Calculations on a neutral V-on-Mg antisite in NaMgVO4 (space group Cmcm) (28-atom cell) with LDA+U yield a calculated maximum gap around the Fermi energy of 2.073 eV and a calculated highest occupied to lowest unoccupied eigenvalue gap of 0.986 eV.
With HSE03, we obtain for a N atom occupying an O lattice site (next to 2 Nb) in NbFePb2O6 (space group No. 25) (16.7% N) (remark: not the ground state) a calculated maximum gap around the Fermi energy of 0.318 eV, a calculated highest occupied to lowest unoccupied eigenvalue gap of 0.000 eV, a net spin magnetic moment per cell of 4.083 μB and a largest on-site spin moment of 3.771 μB. Experiment gives undoped PbFe0.5Nb0.5O3 (perovskite, Cm) a band gap of 2.55 eV (powder, UV-Vis spectroscopy).
With DFT (PBEsol), we obtain for a neutral native O interstitial in TiSc2SiO7 (space group No. 8) (33-atom cell) a calculated maximum gap around the Fermi energy of 3.637 eV and a calculated highest occupied to lowest unoccupied eigenvalue gap of 3.637 eV.
With hybrid DFT (HSE06), we obtain for Bi substituting for Ge (site 1 of 3) in Ge3SiO8 (space group P2) (1 in 6) (remark: doubtful: the run may have ended in a false, metastable or unconverged electronic or spin state) a calculated maximum gap around the Fermi energy of 1.892 eV, a calculated highest occupied to lowest unoccupied eigenvalue gap of 0.000 eV, a net spin magnetic moment per cell of 0.000 μB and a largest on-site spin moment of 0.000 μB.
With DFT-LDA, we obtain for a Bi atom occupying a Pb lattice site in cotunnite PbF2 (1 in 8) a calculated maximum gap around the Fermi energy of 4.080 eV and a calculated highest occupied to lowest unoccupied eigenvalue gap of 0.000 eV. Experimentally, undoped PbF2 (phase not stated) has a band gap of 5.8 eV (300 K).
Calculations on an In atom occupying a Zn lattice site (next to 4 S) in Zn2SSe (space group No. 115) (1 in 16) with DFT (PBEsol) yield a calculated maximum gap around the Fermi energy of 1.215 eV and a calculated highest occupied to lowest unoccupied eigenvalue gap of 0.000 eV.
Calculations on a Si atom occupying a Ga lattice site (site 1 of 2) in monoclinic Ga2Se3 (8.33% Si) with PBE+D3(BJ) yield a calculated maximum gap around the Fermi energy of 0.749 eV and a calculated highest occupied to lowest unoccupied eigenvalue gap of 0.000 eV. When undoped Ga2Se3 (β, Cc) is measured, the band gap is 1.96 eV (300 K, indirect, electroabsorption).
Calculations on In substituting for Cd (site 2 of 2) in MgCd3S4 (space group Amm2) (8.33% In) with revPBE yield a calculated maximum gap around the Fermi energy of 1.406 eV and a calculated highest occupied to lowest unoccupied eigenvalue gap of 0.000 eV.